compound	symmetry	system	measured	theory	remark	result
GeS$_{2}$	No. 122	neutral vacancy on the S sublattice, cell size N$_{atoms}$ = 24	undoped GeS2 (phase not stated): band gap 3.4 eV	PBE+D3(BJ)	doubtful: it relaxed to a cell whose proportions differ from the given one's by over 8%	calculated widest gap near the Fermi level 1.332 eV; calculated gap between filled and empty levels 1.332 eV
Cs₄HFI₂	Cmmm	O-for-F substitution (O_F), sublattice concentration 1/4	-	PBE0	doubtful	calculated widest gap near the Fermi level 3.190 eV
Mg$_{2}$ZnS$_{3}$ (magnesium zinc sulfide)	No. 71	-	-	revPBE+D3	-	calculated widest gap near the Fermi level 1.656 eV; calculated gap between filled and empty levels 1.656 eV
SrCaPBr	P4/mmm	-	-	HSE03	-	calculated widest gap near the Fermi level 0.273 eV; calculated gap between filled and empty levels 0.273 eV
InGaO$_{3}$ (indium gallium oxide)	No. 155	neutral vacancy on the Ga sublattice, cell size N$_{atoms}$ = 40	undoped InGaO3 (β-Ga2O3 type, C2/m): band gap 3.3 eV (approximate)	GGA-PBEsol	-	calculated widest gap near the Fermi level 1.643 eV; calculated gap between filled and empty levels 0.000 eV
ordered In$_{0.75}$Ga$_{0.25}$P	No. 215	-	In0.75Ga0.25P (P63mc): band gap 1.6 eV (nanostructure, 10 K, photoluminescence assigned to band-to-band emission)	PBE0@PBE	-	calculated widest gap near the Fermi level 2.219 eV; calculated gap between filled and empty levels 2.219 eV
In2AlGaP3As	Amm2	-	-	mBJ	-	calculated widest gap near the Fermi level 1.658 eV; calculated gap between filled and empty levels 1.658 eV
KLaCl$_{4}$ (potassium lanthanum chloride)	No. 166	-	-	GGA-PBE	-	calculated widest gap near the Fermi level 4.018 eV; calculated gap between filled and empty levels 4.018 eV
wurtzite LiBr	-	Na atom occupying a Li lattice site, sublattice concentration 1/18	undoped LiBr (Fm-3m): band gap 7.6 eV	DFT-LDA	-	calculated widest gap near the Fermi level 4.697 eV; calculated gap between filled and empty levels 4.697 eV
defect chalcopyrite Al$_{2}$CdTe$_{4}$	-	neutral vacancy on the Al sublattice (site 2 of 2), cell size N$_{atoms}$ = 35	-	GGA-PBE	doubtful: the moment doesn't fit the electron count, so bands are partly filled on this k-mesh	calculated widest gap near the Fermi level 1.193 eV; calculated gap between filled and empty levels 0.000 eV
In$_{2}$GeSiO$_{7}$	No. 8	N atom occupying an O lattice site (site 1 of 5), sublattice concentration 1/21	-	HSE06@PBE	-	calculated widest gap near the Fermi level 2.926 eV; calculated gap between filled and empty levels 2.926 eV; net spin moment of the cell 1 μB
In$_{2}$AlP$_{3}$ (indium aluminum phosphide)	No. 119	Ga atom occupying an In lattice site, sublattice concentration 1/10	-	HSE06@PBE	-	calculated widest gap near the Fermi level 2.162 eV; calculated gap between filled and empty levels 2.162 eV